DFT results

- (100)-oriented γ''-NbNi$_3$ surface, 3.6 Å film: DFT-PBEsol WF 4.62 eV
- GeSb$_2$SeTe$_3$ (space group No. 160): DFT-HSE06 calculated band gap E$_g$ 0.52 eV
- (110)-oriented zinc blende gallium monophosphide surface, 11.7 Å film: DFT-PBEsol (remark: doubtful: it includes the strain energy of another functional's geometry) surface energy 0.88 J m⁻² [measured: surface energy = 0.94 J/m² ((110) face, fracture energy, fracture experiments)]
- PtCu2Al2 (space group C2/m), (001) surface, 4.5 Å film: PET-OMat-S (machine-learned potential) surface energy 1.54 J m⁻²
- Al (aluminium), slab cut parallel to the (0001) plane, about 12 Å thick, with In for the outermost Al: DFT-PBEsol density of states N(E) averaged over approximately E$_F$ ± 0.2 eV 0.471 states/eV per atom
- (11$\bar{2}$0)-oriented CuNiSeTe surface (space group No. 160), 5.5 Å film: BLYP density of states N(E) averaged over approximately E$_F$ ± 0.2 eV 0.583 states/eV per atom
- ScTaPb3Ge (space group C2): PET-OMAD-S (machine-learned potential) formation energy 0.08 eV per atom
- Rb3TlGa4Se4Te4 (space group C222): DFT (LDA) m$_h$* (harmonic average over directions) 0.659 mₑ
- MgSiO$_3$ (magnesium metasilicate) (space group No. 12): MACE-MPA-0 (machine-learned potential) incompressibility 170 GPa [measured: MgSiO3 (enstatite, orthorhombic pyroxene): bulk modulus = 107.8 GPa (298 K, adiabatic, isotropic average)]
- B20 ruthenium monosilicide: HSEsol (remark: doubtful: the step to a band edge, which was taken from another method's bands, may not hold here) calculated largest E$_g$ near the Fermi energy 0.973 eV, calculated gap between the highest occupied and lowest unoccupied levels 0.973 eV [measured: band gap = 0.31 eV (activated resistivity)]
- As$_6$In$_7$P (space group No. 146), neutral Cu interstitial, 28-atom cell: BLYP+D3 calculated gap between the highest occupied and lowest unoccupied levels 0.000 eV
- HfS$_4$Ti (space group No. 156), vanadium replacing Ti, 1 in 4: rev-vdW-DF2 substitution energy E$_{sub}$ 1.71 eV